Computed values

Q: What does HSE06+D3(BJ) give for C₁₈H₁₀Cl₂O₂S₂ (P1̄) (ε_[100] = -3.6%, uniaxial)?
A: The calculated lowest direct band-gap energy E_dir is 1.982 eV.
Experiment gives unstrained C18H10Cl2O2S2 (P-1) an optical gap of 2.08 eV (295 K, optical spectroscopy).

Task: estimate the HSE06 hybrid DFT result for PtO₂F (C222₁) (remark: doubtful: it relaxed to a cell whose proportions differ from the given one's by over 8%).
Answer: lowest ω_opt(Γ) (< 0 if imaginary) -363.1 1/cm